According to r²SCAN+U, Ag2MnTeO6 in R3 has a maximum magnetic moment on an individual atom of 2.69 Bohr magnetons, a volume magnetization μ_0M of 0.27 T and an energy gain of the FM state over the most stable alternative spin configuration of 1 meV per magnetic atom.
At the r²SCAN+U level, FePO4 in I-4 shows a maximum magnetic moment on an individual atom of 3.86 Bohr magnetons, a volume magnetization μ_0M of 0.00 T and an energy gain of the FM state over the most stable alternative spin configuration of -15 meV per magnetic atom. In the lab, FePO4 (Pnma) shows an ordered moment of 4.15 μB (for Fe, at 2 K, by neutron diffraction, on a powder).